Simulation summary

Na3Ag3Bi2 (R-3m, no. 166) | MACE-MPA-0 (machine-learned potential) | softest optical mode frequency at q = 0 (negative if unstable) 39.30 cm-1
Ba2CaTaSe6 (C2/m, no. 12) | DFT (PBEsol) | E_form -1.39 eV/atom
CdZn4SSe4 (I-4m2, no. 119) | WC (remark: doubtful: it includes the strain energy of another functional's geometry) | E_form -0.66 eV/atom
Cu2HgGeSe3Te (Cm, no. 8), +3.6% axial strain in the [010] direction | r2SCAN meta-GGA | volume 24.8 Å^3/atom
La2Al2Pb3Ge (P3m1), +1.6% uniaxial strain along [11-20], other dimensions held | HSE06 hybrid DFT | calculated bandgap 0.00 eV
TiNiPt2AlGa (Pmm2, no. 25), Pmm2 site ordering, fraction of unlike pairs = 100% | r2SCAN+rVV10 (remark: doubtful: it includes the strain energy of another functional's geometry) | energy difference ΔE with respect to the Pmm2 arrangement having 0% dissimilar-atom pairs -6.573 meV atom⁻¹
NbW2Mo8 (C2/m, no. 12) | r2SCAN+SOC | calculated bandgap 0.00 eV
VS2 (R-3m, no. 166) | rev-vdW-DF2 | density of states N(E) averaged over approximately EF ± 0.4 eV 0.613 states/eV per atom
Hf2ZrSiS8 (P-42m) | GAM | median of the energy distribution of optical transitions 4.128 eV
Ti2Ag (I4/mmm, no. 139), +0.75% axial strain in the [100] direction | r2SCAN meta-GGA | lattice constant c 11.76 Å | ρ 6.581 g cm⁻³ | mean nearest-neighbor separation 2.829 Å | shortest Ag–neighbor distance in the first coordination shell 2.903 Å | first-shell Ag bond distance (max.) 2.964 Å | average lateral strain -0.248 % [measured: unstrained Ti2Ag (MoSi2 type (C11b), I4/mmm): c = 11.85 Å]
Fe7InN2 (Fm-3m, no. 225), (001) biaxial strain, ε∥ = +1.5%, ε⊥ = 0 | DFT (PBEsol) | mean nearest-neighbor separation 2.051 Å | shortest In–neighbor distance in the first coordination shell 2.679 Å | first-shell In bond distance (max.) 2.699 Å
Sb4TeSe3Cl4 (P3m1, no. 156), -1.6% (0001) biaxial strain | r2SCAN+D3(BJ) | reciprocal of the direction-averaged inverse hole effective mass 1.026 m₀ | strain-induced change in total energy 2.341 meV atom⁻¹ | mean biaxial stress (tension positive) -0.833 GPa
Pb3SnS4 (Cmmm) | PET-OMat-S (machine-learned potential) | volume 26.5 Å^3/atom
FePd3Ni12 (P4/mmm) | MACE-MPA-0 (machine-learned potential) | second-order elastic constant C44 122.6 GPa | ν_VRH 0.303 | polycrystalline P-wave velocity 5.793 km s⁻¹ | speed of sound (shear waves, polycrystal) 3.081 km s⁻¹ | Debye temperature from elastic constants 449.0 K
CrIr3 (Pm-3m), +1.5% uniaxial strain along [111], other dimensions held | DFT (PBEsol) | total magnetic moment per atom 0.29 μB per atom
UFe2Si2 (I4/mmm), +2.25% biaxial strain in the (001) plane, other dimensions held | DFT (PBEsol) | mean nearest-neighbor separation 2.425 Å | shortest U–neighbor distance in the first coordination shell 3.036 Å | first-shell U bond distance (max.) 3.375 Å
Sc6WO12 (R-3, no. 148), -2% axial strain in the [1-100] direction | DFT (PBEsol) (remark: doubtful) | electron effective mass 3.51 m₀
Na2Hg2CaBi2 (R-3m, no. 166), -1% (0001) biaxial strain | TM | density of states N(E) averaged over approximately EF ± 0.2 eV 0.376 states/eV per atom
chalcopyrite ZnSnAs2, +0.8% axial strain in the [110] direction | DFT (PBEsol) | strain-induced change in total energy 0.381 meV atom⁻¹ | longitudinal stress in uniaxial tension (+) or compression (−) 0.661 GPa
Y2LuScS6 (C2/m) | WC (remark: doubtful: it includes the strain energy of another functional's geometry) | E_form -2.12 eV/atom
In4SiO8 (C2/m, no. 12) | MGGAC | calculated Eg^dir 2.172 eV
Zn2GeTe4 (I-42m, no. 121) | PBE0 | calculated Eg^dir 2.428 eV
Mg2Zr2Sc (I4/mmm, no. 139) | DFT (PBEsol) (remark: without LO-TO splitting) | top zone-centre optical mode 253 cm-1
YScSe (P4/nmm), -0.8% biaxial strain in the (001) plane | DFT (PBEsol) | volume 20.8 Å^3/atom
Cd5Zn2Se3Te4 (R3m) | Stillinger-Weber (force field) | Hill shear modulus 24.01 GPa | modulus of elasticity (Hill average) 62.05 GPa | second-order elastic constant C11 83.47 GPa | second-order elastic constant C12 33.47 GPa | second-order elastic constant C13 31.40 GPa | second-order elastic constant C33 88.49 GPa
gamma-PdCl2 | r2SCAN+rVV10 | volume 21.7 Å^3/atom [measured: PdCl2 (Pnnm): volume 23.33 Å³/atom (diffraction)]
Mg4SSe2Te (Aem2, no. 39) | DD-r2SCANH | strong-absorption edge at α = 10 × 10⁴ cm⁻¹ 5.278 eV | reflectance R at λ = 589 nm 12.55 % | n(589 nm) 2.098 | absorption index k at 589 nm 0.000 | n(193 nm) 3.171 | absorption index k at 193 nm 1.177
La4SiGe3 (Cm, no. 8) | SevenNet-l3i5 (machine-learned potential) | volume 26.9 Å^3/atom
Hf3Co3GeSi2 (P-6, no. 174) | PET-OMat-S (machine-learned potential) | volume 14.7 Å^3/atom
Cd5Zn2S6Se (R3m) | Stillinger-Weber (force field) | second-order elastic constant C44 36.04 GPa | ν_VRH 0.255 | polycrystalline P-wave velocity 5.024 km s⁻¹ | speed of sound (shear waves, polycrystal) 2.880 km s⁻¹ | Debye temperature from elastic constants 331.5 K
Ti8PdAuZn2 (I4/mmm, no. 139) | r2SCAN+rVV10 | volume 16.1 Å^3/atom
RuO4 (C2/c, no. 15), -1.5% axial strain in the [100] direction | rev-vdW-DF2 | median of the energy distribution of optical transitions 4.290 eV | strain-induced change in total energy 0.339 meV atom⁻¹ | longitudinal stress in uniaxial tension (+) or compression (−) -0.403 GPa